Simulation summary

| crystal | space group | system | functional | remark | result | measured |
|---|---|---|---|---|---|---|
| fluorite-type CoSi2 | - | under biaxial strain of -1.5% in the (111) plane | r²SCAN | - | lowest optical phonon at the zone centre (negative if imaginary) 343.3 cm⁻¹ | - |
| Bi2InSbTe6 | - | atomically thin sheet, biaxially strained in plane by +2% | optB88-vdW | doubtful | electron affinity 4.7 eV | - |
| ZrSSe | - | sheet | HSE | - | computed smallest direct gap 2.050 eV | - |
| HfZr4C2N3 | No. 8 | - | PET-MAD-S 1.6 (machine-learned potential) | - | shear modulus (Hill average) 156.1 GPa; Young's modulus (Hill average) 376.6 GPa | - |
| InGaAlAs3 | No. 8 | - | r²SCAN | - | hole mass (harmonic mean over directions) 0.160 m_e | - |
| PdNi7Ge4Si4 | No. 6 | [001] axis strained uniaxially by -0.8% | BLYP | - | computed band gap 0.0 eV | - |
| Be2TiGeO6 | No. 146 | - | GGA-PBE | - | volume 10 Å³ per atom | - |
| SnSi7 | No. 215 | ε_biax = +1% in the (001) plane, all other strains zero | GFN1-xTB (tight binding) | - | energy relative to the unstrained cell 2.615 meV/atom; mean in-plane stress, positive in tension 1.772 GPa | - |
| Ba2BiTaO6 | No. 123 | - | GGA-PBEsol | - | volume 16 Å³ per atom | - |
| CsPbI2Br | No. 47 | starting from the P21/m structure | PET-OMAD-S (machine-learned potential) | - | volume 44 Å³ per atom | CsPbI2Br (P21/m): volume 48.16 Å³/atom (295 K, diffraction) |
| SnPtS2Se2 | - | atomically thin sheet, biaxially strained in plane by +1.6% | PW91 | - | electron affinity 4.7 eV | - |
| MgGeN2 | No. 122 | - | LDA | - | electron effective mass 0.25 electron masses | - |
| 1T-SnS2 | - | under biaxial strain of -0.8% in the (0001) plane | LDA | - | volume 22 Å³ per atom | - |
| WMoO6 | No. 74 | under biaxial strain of +1% in the (100) plane | GGA-PBEsol | - | volume 14 Å³ per atom | - |
| TiWS3Se | No. 156 | under biaxial strain of +0.75% in the (0001) plane | GFN1-xTB (tight binding) | - | volume 17 Å³ per atom | - |
| W2S3Se | - | atomically thin sheet | LDA | doubtful | ionization energy 6.0 eV | - |